DFT results

* (3 1 1)-oriented TiRhSn surface [F-43m]: DFT (PBEsol) specific surface energy 1.3 J m⁻²
* (1 1 0)-oriented chalcopyrite BeSiAs2 surface: r2SCAN+rVV10 VBM depth below vacuum 5.5 eV
* (21-31)-oriented Zr2Ti3Os surface [R-3m]: DFT (r2SCAN) work function 3.3 eV
* Ti5Si3 [P63/mcm], interstitial H: DFT (r2SCAN) binding energy Eb of one inserted H atom 0.62 eV, relaxation volume of one H interstitial -0.3 Å^3, total magnetic moment of the cell with one extra H atom relative to the pristine cell 0.00 Bohr magnetons
* hexagonal GaTe [P63/mmc]: r2SCAN+rVV10 mean atomic volume 31 Å³ per atom; vs lab value: GaTe (C2/m): volume 29.94 Å³/atom (diffraction)
* InNbO3 [R3m]: hybrid DFT (HSE06) calculated smallest direct gap 1.51 eV, calculated fundamental gap including spin–orbit effects 1.26 eV
* Mn4N3 [I4/mmm]: DFT (r2SCAN) ΔEf -0.6 eV/atom
* ordered Zr0.9375Ti0.0625O2 [P1]: DFT (r2SCAN) mean atomic volume 12 Å³ per atom
* GaCrTeO6 [P42nm]: r2SCAN+rVV10 largest site-resolved magnetic moment 2.39 Bohr magnetons, μ0M 0.00 T, energy by which FM order is favored over the best competing order -4 meV per magnetic atom
* K2ZnAlF7 [Imma]: hybrid DFT (HSE06) calculated smallest direct gap 7.72 eV
* Ti3GaC [Cmcm], Co_i defect: DFT (r2SCAN) binding energy Eb of one inserted Co atom -2.36 eV, relaxation volume of one Co interstitial 11.7 Å^3, total magnetic moment of the cell with one extra Co atom relative to the pristine cell 0.00 Bohr magnetons
* (1 1 2)-oriented Tl2CdBr2Cl2 surface [I4/mmm]: r2SCAN+rVV10 specific surface energy 0.3 J m⁻²
* alpha′-Ga2S3 [Cc]: evGW0 from r2SCAN minimum vertical QP gap in eigenvalue-only self-consistent GW with fixed W (evGW0) 3.55 eV; vs lab value: band gap 2.8 eV
* (1 0 0)-oriented Y3Ga5O12 surface [Ia-3d]: DFT (r2SCAN) (remark: may be polar) specific surface energy 2.1 J m⁻²
* Fe7Ni [Im-3m]: DFT (r2SCAN) density 8.04 g/cm3, decomposition energy (negative if stable) 2 meV atom⁻¹, atomization energy per atom 4.71 eV/atom, total density of states (TDOS) at EF 0.30 per eV per atom
* Sc2PbN [P63/mmc]: DFT (r2SCAN) density 7.39 g/cm3, decomposition energy (negative if stable) 17 meV atom⁻¹, atomization energy per atom 5.25 eV/atom, total density of states (TDOS) at EF 0.30 per eV per atom
* TiV4W [F-43m]: DFT (r2SCAN) bulk modulus B0 203 GPa
* Sc2MoO6 [P321]: DFT (r2SCAN) electron self-trapping energy 0.38 eV, electron polaron level depth (E_CBM − ε_pol) 1.19 eV
* LiTlCdSe3 [Cm]: r2SCAN+rVV10 mean atomic volume 27 Å³ per atom
* CaGeO3 [P-1]: hybrid DFT (HSE06) mean atomic volume 14 Å³ per atom; vs lab value: volume 14.31 Å³/atom (diffraction)
* Cs2Zn3S4 [Ibam]: r2SCAN+rVV10 elongation of the Wulff shape 1.19, ECS flatness 1.11, area-weighted mean surface energy from the Wulff construction 0.45 J m⁻², E_f of a 5 nm nanoparticle -1.098 eV/atom, sphericity Ψ of the equilibrium particle shape 0.93
* (1 1 0)-oriented ZnInGaO4 surface [Imma]: DFT (r2SCAN) VBM depth below vacuum 6.0 eV
* Mg2CdZn2Te5 [I-4m2]: r2SCAN+rVV10 hydrogenic donor ionization energy ED 26.5 meV, hydrogenic donor radius 29.9 angstrom, static permittivity εs in the screened Coulomb potential of a point charge 9.1
* Ag2CuAsSe4 [I-4]: DFT (r2SCAN) density 5.72 g/cm3, decomposition energy (negative if stable) 20 meV atom⁻¹, atomization energy per atom 2.96 eV/atom